r²SCAN predicts that orthorhombic YNbO4 (space group Cmmm) has an a of 6.909 angstrom, a unit cell dimension b of 7.121 angstrom, a cell parameter along the c axis of 3.233 angstrom, a density ρ of 5.133 g cm⁻³, a mean nearest-neighbor separation of 2.023 angstrom and a shortest Nb nearest-neighbour distance of 1.939 angstrom. In experiments on YNbO4 (β-fergusonite, C2/c), the density is 5.57 g/cm³ (calculated from cell).

r²SCAN gives cubic Zn3Sb2 (space group Pn-3m) an a of 6.280 angstrom, a density ρ of 5.896 g cm⁻³ and a mean nearest-neighbor separation of 2.719 angstrom. In experiments on Zn3Sb2 (orthorhombic), the density is 6.33 g/cm³.

PBEsol gives orthorhombic TlGaTi2S6 (space group Pmm2) (uniaxial strain ∥ [100]: -0.5%) an a of 4.760 angstrom, a unit cell dimension b of 9.428 angstrom, a cell parameter along the c axis of 5.065 angstrom, a density ρ of 4.107 g cm⁻³, a mean nearest-neighbor separation of 2.329 angstrom and a shortest Ti nearest-neighbour distance of 2.128 angstrom.

PBEsol predicts that rhombohedral Ba2BiTaO6 (uniaxial strain ∥ [0001]: +1%) has an a of 6.070 angstrom, a cell parameter along the c axis of 14.79 angstrom, a density ρ of 8.025 g cm⁻³, a mean nearest-neighbor separation of 2.174 angstrom, a shortest O nearest-neighbour distance of 1.997 angstrom and a largest O–ligand distance in the first coordination shell of 1.997 angstrom.

r²SCAN predicts that hexagonal Nb5N6 (space group P6_3/mcm) ((11-20) biaxial strain, ε = +1%) has an a of 5.240 angstrom, a cell parameter along the c axis of 10.51 angstrom, a density ρ of 7.352 g cm⁻³, a mean nearest-neighbor separation of 2.151 angstrom, a shortest Nb nearest-neighbour distance of 2.136 angstrom and a largest Nb–ligand distance in the first coordination shell of 2.207 angstrom. When unstrained Nb5N6 (P63/mcm) is measured, a = 5.193, c = 10.38 Å (diffraction).

PBEsol predicts that trigonal Ga3Al3As5Sb (space group P3m1) ((0001) biaxial strain, ε = +2%) has an a of 4.145 angstrom, a cell parameter along the c axis of 19.70 angstrom, a density ρ of 4.454 g cm⁻³, a mean nearest-neighbor separation of 2.474 angstrom, a shortest Al nearest-neighbour distance of 2.461 angstrom and a largest Al–ligand distance in the first coordination shell of 2.511 angstrom.

PBE+D3(BJ) gives trigonal ordered In0.25Ga0.75Te0.25Se0.75 (space group P3m1) an a of 3.900 angstrom, a cell parameter along the c axis of 16.39 angstrom, a density ρ of 5.293 g cm⁻³, a mean nearest-neighbor separation of 2.545 angstrom, a shortest Te nearest-neighbour distance of 2.781 angstrom and a largest Te–ligand distance in the first coordination shell of 2.781 angstrom.

PBEsol gives Mg3Zn5O8 (space group P3m1) (+2% uniaxial strain along [1-100]) an a of 3.299 angstrom, a cell parameter along the c axis of 20.53 angstrom, a density ρ of 4.595 g cm⁻³, a mean nearest-neighbor separation of 1.977 angstrom, a shortest Zn nearest-neighbour distance of 1.979 angstrom and a largest Zn–ligand distance in the first coordination shell of 1.995 angstrom.

r2SCAN+D3(BJ) predicts that PBr3 (space group P63) (-0.5% biaxial strain in the (0001) plane) has an a of 6.615 angstrom, a cell parameter along the c axis of 7.018 angstrom, a density ρ of 3.380 g cm⁻³, a mean nearest-neighbor separation of 2.237 angstrom, a shortest Br nearest-neighbour distance of 2.237 angstrom and a largest Br–ligand distance in the first coordination shell of 2.237 angstrom. Measurements on unstrained PBr3 (Pnma) find a density of 3.47 g/cm³ (from unit cell).

r²SCAN predicts that rhombohedral TaGe2Sb (space group R3m) ((0001) biaxial strain, ε = +2%) has an a of 3.801 angstrom, a cell parameter along the c axis of 20.49 angstrom, a density ρ of 8.702 g cm⁻³, a mean nearest-neighbor separation of 2.667 angstrom, a shortest Ge nearest-neighbour distance of 2.582 angstrom and a largest Ge–ligand distance in the first coordination shell of 2.668 angstrom.

PBEsol gives rhombohedral ordered Hf0.6Ti0.4N (space group R-3m) ((0001) biaxial strain, ε = -1.5%) an a of 3.061 angstrom, a cell parameter along the c axis of 38.32 angstrom, a density ρ of 11.23 g cm⁻³, a mean nearest-neighbor separation of 2.171 angstrom, a shortest N nearest-neighbour distance of 2.121 angstrom and a largest N–ligand distance in the first coordination shell of 2.222 angstrom.

PBE predicts that trigonal ordered Ga0.75Al0.25As0.25Sb0.75 (space group P3m1) has an a of 4.307 angstrom, a cell parameter along the c axis of 14.20 angstrom, a density ρ of 4.923 g cm⁻³, a mean nearest-neighbor separation of 2.615 angstrom, a shortest Sb nearest-neighbour distance of 2.660 angstrom and a largest Sb–ligand distance in the first coordination shell of 2.705 angstrom.

PBE predicts that monoclinic YGaAlN3 (space group Cm) (uniaxial strain ∥ [100]: +3%) has an a of 6.032 angstrom, a unit cell dimension b of 10.13 angstrom, a cell parameter along the c axis of 5.184 angstrom, a density ρ of 4.771 g cm⁻³, a mean nearest-neighbor separation of 1.988 angstrom and a shortest Ga nearest-neighbour distance of 1.961 angstrom.

PBE gives a two-dimensional (2D) nanosheet of MoTe2 an a of 3.470 angstrom, a unit cell dimension b of 6.364 angstrom, a mean nearest-neighbor separation of 2.747 angstrom, a thickness t measured between outermost atomic centres of 4.139 angstrom, a shortest Mo nearest-neighbour distance of 2.706 angstrom and a largest Mo–ligand distance in the first coordination shell of 2.887 angstrom.

PBEsol gives orthorhombic NbP (space group Pnma) ((100) biaxial strain, ε = +3.6%) an a of 5.788 angstrom, a unit cell dimension b of 3.415 angstrom, a cell parameter along the c axis of 6.681 angstrom, a density ρ of 6.232 g cm⁻³, a mean nearest-neighbor separation of 2.499 angstrom and a shortest Nb nearest-neighbour distance of 2.499 angstrom. In experiments on unstrained NbP (tetragonal, I41md), the density is 6.5 g/cm³ (298 K).

rev-vdW-DF2 gives Ni2SbTe2 (space group P63/mmc) an a of 3.920 angstrom, a cell parameter along the c axis of 15.68 angstrom, a density ρ of 7.870 g cm⁻³ and a mean nearest-neighbor separation of 2.583 angstrom. In the lab, it shows a = 3.903, c = 15.634 Å (diffraction).

PBE predicts that monoclinic GeSi2N4 (space group P2_1/m) ((001) biaxial strain, ε = -1.6%) has an a of 7.665 angstrom, a unit cell dimension b of 2.935 angstrom, a cell parameter along the c axis of 7.859 angstrom, a density ρ of 3.970 g cm⁻³, a mean nearest-neighbor separation of 1.749 angstrom and a shortest N nearest-neighbour distance of 1.732 angstrom.

PBE gives V2TaNbO8 (space group C2/m) (+3% uniaxial strain along [100]) an a of 9.726 angstrom, a unit cell dimension b of 6.016 angstrom, a cell parameter along the c axis of 4.634 angstrom, a density ρ of 6.171 g cm⁻³, a mean nearest-neighbor separation of 2.004 angstrom and a shortest Nb nearest-neighbour distance of 2.010 angstrom.

r²SCAN predicts that rhombohedral BiTiO3 (space group R3m) has an a of 5.622 angstrom, a cell parameter along the c axis of 6.959 angstrom, a density ρ of 7.973 g cm⁻³ and a mean nearest-neighbor separation of 2.036 angstrom.

r²SCAN gives monoclinic ordered ZnS0.6Se0.4 (space group Cm) an a of 12.89 angstrom, a unit cell dimension b of 3.889 angstrom, a cell parameter along the c axis of 9.525 angstrom, a density ρ of 4.646 g cm⁻³, a mean nearest-neighbor separation of 2.356 angstrom and a ∠(a, c) of the conventional cell of 119.5 degrees.

PBE gives monoclinic SnCSi2O8 (space group C2) ((001) biaxial strain, ε = -1.5%) an a of 6.471 angstrom, a unit cell dimension b of 6.430 angstrom, a cell parameter along the c axis of 7.189 angstrom, a density ρ of 3.496 g cm⁻³, a mean nearest-neighbor separation of 1.566 angstrom and a shortest Si nearest-neighbour distance of 1.634 angstrom.

PBE+D3(BJ) predicts that Sn2SSe3 (space group P2/m) (+3.6% biaxial strain in the (001) plane) has an a of 6.808 angstrom, a unit cell dimension b of 3.937 angstrom, a cell parameter along the c axis of 11.39 angstrom, a density ρ of 5.510 g cm⁻³, a mean nearest-neighbor separation of 2.722 angstrom and a shortest Se nearest-neighbour distance of 2.751 angstrom.

PBEsol predicts that Ru2GeSi (space group P21) (+0.8% uniaxial strain along [001]) has an a of 4.741 angstrom, a unit cell dimension b of 4.750 angstrom, a cell parameter along the c axis of 4.808 angstrom, a density ρ of 9.291 g cm⁻³, a mean nearest-neighbor separation of 2.412 angstrom and a shortest Ru nearest-neighbour distance of 2.396 angstrom.

r²SCAN gives PbSi5Ge4C2 (space group Cm) (+0.5% biaxial strain in the (001) plane) an a of 16.50 angstrom, a unit cell dimension b of 3.752 angstrom, a cell parameter along the c axis of 7.471 angstrom, a density ρ of 4.872 g cm⁻³, a mean nearest-neighbor separation of 2.143 angstrom and a shortest Pb nearest-neighbour distance of 2.383 angstrom.